Simulation summary

Formula  Symmetry  Case  Method  Remark  Result  measured
As1 Cu1 In2 Se2  No. 119  +3% biaxial strain in the (001) plane  r2SCAN meta-GGA  -  lowest ω_opt(Γ) (< 0 if imaginary) 46.94 1/cm  -
C4 Ti1 W3  No. 38  -  DFT (PBEsol)  -  volume per atom 10.3 Å³/atom  -
Fe1 Ga1  No. 221  -  WC+SOC  doubtful: the result may owe much to the strain of another method's geometry  DOS near EF (about ±0.2 eV) 1.271 states/eV per atom  -
Cu3 In1 Mg3  No. 166  on the lattice of Mg3Rh3In  HSE06 hybrid DFT  -  computed energy band gap 0.00 eV  -
InS (indium monosulfide)  No. 58  -4.5% biaxial strain in the (010) plane, other dimensions held  DFT (PBEsol)  -  total energy per atom referenced to zero strain 24.76 meV per atom; direction-averaged in-plane stress σip (positive for tension) -4.295 GPa  -
Cu2 La1 Mg2  No. 139  -  MS1  doubtful: the cell isn't fully relaxed  DOS near EF (about ±0.2 eV) 0.640 states/eV per atom  -
Cs2KNaOI2  Immm  -2.4% biaxial strain in the (001) plane  DFT (PBEsol)  without LO-TO splitting  highest optical phonon frequency at Γ 270 1/cm  -
Cd2 Pb1 Se4 Zn1  No. 6  -  SevenNet-0 (machine-learned potential)  -  volume per atom 30.3 Å³/atom  -
KAgC2  P4/mmm  -  HSE06 hybrid DFT  -  computed minimum vertical band gap 3.637 eV  -
rutile MoO2  P42/mnm  +1.2% shear strain between [110] and [001]  DFT (PBEsol)  without LO-TO splitting  highest optical phonon frequency at Γ 618 1/cm  MoO2 (monoclinic, P21/c): highest zone-centre phonon = 740 cm⁻¹ (film, Raman spectroscopy)
Pt2GeSi  Pmn21  on the lattice of Ni2GeSi  DFT (PBEsol)  -  electrical resistivity at 300 K 12.9 uOhm cm  -
Te4O4Se3S  Cm  -  r²SCAN+D3(BJ)  -  volume per atom 20.2 Å³/atom  -
ZrSSe  P21/m  -1.5% biaxial strain in the (100) plane  rVV10  -  volume per atom 24.2 Å³/atom  -
ordered Si0.75Ge0.25SSe  No. 1  -  HSE06 hybrid DFT  -  mass density 3.300 g/cm³; mean nearest-neighbour distance 2.192 Å; a-axis length 6.090 Å; unit-cell edge length b 6.093 Å; c-axis lattice parameter 8.185 Å; mean Ge–neighbor distance (4 nearest neighbors) 2.302 Å  -
YAlO3  P3m1  -2% biaxial strain in the (0001) plane  DFT (PBEsol)  -  total energy per atom referenced to zero strain 9.124 meV per atom; direction-averaged in-plane stress σip (positive for tension) -6.217 GPa  -
Au1 Cs1 Se2 Zn1  No. 67  +3.38% shear strain between [001] and [100]  DFT (PBEsol)  -  computed energy band gap 1.64 eV  -
Al1 Ga1 Pb1 S4  No. 125  -  HSE06 hybrid DFT  -  volume per atom 23.6 Å³/atom  -
H4 Te1 Y2  No. 166  -  r2SCAN meta-GGA  -  mass density 5.305 g/cm³; mean nearest-neighbour distance 2.353 Å; a-axis length 3.846 Å; c-axis lattice parameter 22.69 Å; average of the 14 shortest interatomic distances from the Te site 3.164 Å  -
ordered SiSbTe0.5Se2.5  No. 1  at 3 GPa  HSE06+D3(BJ)  -  computed energy band gap 0.64 eV  -
Fe1 Rh2 Zr3  No. 123  -  HSE06 hybrid DFT  doubtful; without LO-TO splitting  highest optical phonon frequency at Γ 224 1/cm  -
C2 Cr1 Mo1 Ta1 V1  No. 99  -1% uniaxial strain along [110]  HSE06 hybrid DFT  -  computed energy band gap 0.00 eV  -
Al1 N4 Sc2 Y1  No. 166  at 9 GPa  r²SCAN+SOC  -  volume per atom 10.9 Å³/atom  -
Al1 Mo1 V2  No. 40  -  DFT (PBEsol)  doubtful  electron-phonon coupling constant λ 1.286; conduction-electron mean free path at room temperature 0.886 nm  -
ordered SrSe0.8Te0.2  No. 71  -  HSE06 hybrid DFT  -  heat of formation -2.19 eV atom⁻¹  -
Bi1 F6 K2 Rb1  No. 146  -  r2SCAN meta-GGA  -  εs 5.9  -
Al1 As4 B1 Ga2  No. 111  -  DFT-LDA  -  electron effective mass 0.24 mₑ  -
Se4 Si3  No. 55  -  r2SCAN meta-GGA  doubtful: it relaxed to a cell whose proportions differ from the given one's by over 8%  lowest ω_opt(Γ) (< 0 if imaginary) 24.28 1/cm  -
Pt3 W1  No. 123  -  r2SCAN meta-GGA  -  electrical resistivity at 300 K 9.6 uOhm cm  -
I6 In1 Na2 Sb1  No. 146  -  TASK  -  electron effective mass 0.68 mₑ  -
Al1 O1 P1 Se2 Te1  No. 1  -  r²SCAN+D3(BJ)-ATM  -  computed minimum vertical band gap 1.702 eV  -
Mn3 Ti2 Y1  No. 123  on the lattice of YTi2Ru3  mBEEF  doubtful  DOS near EF (about ±0.2 eV) 1.081 states/eV per atom; spin polarization P close to the Fermi level -40.26 %; maximum local spin moment 3.311 Bohr magnetons  -
Hf1 N3 Ti1 Zr1  No. 186  -  DFT (PBEsol)  without LO-TO splitting  highest optical phonon frequency at Γ 672 1/cm  -